First-principles data

Ca2LaGeP in P4mm, No. 99 / SevenNet-0 (machine-learned potential) (remark: doubtful: it relaxed to a cell whose proportions differ from the given one's by over 8%; without LO-TO splitting) / highest optical phonon frequency at Γ 258 cm⁻¹
BaSrHgP2 in P3m1 / PET-OMAD-S (machine-learned potential) / wavenumber of the lowest-lying optical phonon at the Brillouin zone centre (negative if imaginary) 54.37 cm⁻¹
cinnabar-type mercury(II) oxide, -0.75% biaxial strain parallel to (0001) / DFT-LDA / wavenumber of the lowest-lying optical phonon at the Brillouin zone centre (negative if imaginary) 38.05 cm⁻¹
Li2ZrWO6 in P4/m, No. 83 / WC (remark: doubtful) / electron effective mass m* 0.64 m_e
YGa2AlAs4 in Pm / DFT-LDA / hole effective mass (harmonic mean over directions) 0.707 m_e
ordered CsNiCl1.5I1.5 in Cm, No. 8, NSP calculation / GGA-PBE / energy with respect to the ferromagnetically initialized state 535.2 meV per Ni atom
CoB in Pnma, at 10 GPa / rSCAN (remark: doubtful) / electronic DOS in a window of about ±0.2 eV centered on the Fermi energy 0.161 states/eV per atom
B2 PtMn / GGA-PBE (remark: not the ground state; doubtful) / electronic DOS in a window of about ±0.2 eV centered on the Fermi energy 0.674 states/eV per atom / avg. Fermi velocity v_F 4.599 10⁵ m/s / spin polarization near the Fermi level -49.76 %
hcp Pd in P63/mmc / WC (remark: doubtful: it includes the strain energy of another functional's geometry) / energy relative to the face-centred cubic (fcc) structure 32.16 meV/atom
CuSrH3 in Pm-3m, No. 221 / GGA-PBEsol / mean atomic volume 10.2 A^3/atom
ordered Ta0.5Nb0.5N in Imm2, No. 44, +2.4% biaxial (001) strain at constant perpendicular cell length / GGA-PBE / E_strain 30.70 meV/atom / half-trace of the in-plane stress tensor (compression negative) 17.86 GPa
Li3AgCl3Br in I4mm, -2% uniaxial strain along [110] / GGA-PBE / static relative permittivity 11.8
AgTaO3 in R-3c, +3% uniaxial strain along [1-100] / GGA-PBEsol / mean atomic volume 12.0 A^3/atom; vs experiment: unstrained AgTaO3 (R3c): volume = 12.10 Å³/atom (diffraction)
Zn3BiPAs2 in P-6m2, No. 187 / GGA-PBEsol (remark: doubtful) / electronic DOS in a window of about ±0.2 eV centered on the Fermi energy 0.126 states/eV per atom
Au2CuSn3 in C2/m, No. 12, -3.6% biaxial strain parallel to (100) / r2SCAN meta-GGA / electronic DOS in a window of about ±0.4 eV centered on the Fermi energy 0.346 states/eV per atom / E_strain 26.36 meV/atom / half-trace of the in-plane stress tensor (compression negative) -5.622 GPa
ordered GeZr0.5Ti0.5O3 in P4mm, No. 99 / GGA-PBE / E_form -2.22 eV/atom